HSE06 hybrid DFT gives Ni₂B [No. 140] (biaxial ε∥ = +1%, (001) plane) (remark: without LO-TO splitting) a highest-frequency Γ mode without LO–TO splitting of 442 cm-1.
r2SCAN meta-GGA gives TiSi [No. 123] (constrained to the TiAl lattice) a min. optical phonon freq. at Γ (imag. as negative) of 157.1 cm-1.
HISS+SOC predicts that BaZnOS [No. 156] has a calculated energy gap of 4.11 eV. As measured, BaZnOS (Cmcm) has a band gap of 3.9 eV (powder, diffuse reflectance).
mBEEF gives CdZn₃S₄ [No. 160] (pressure: 3 GPa) a cell volume per atom of 20.6 Å^3/atom.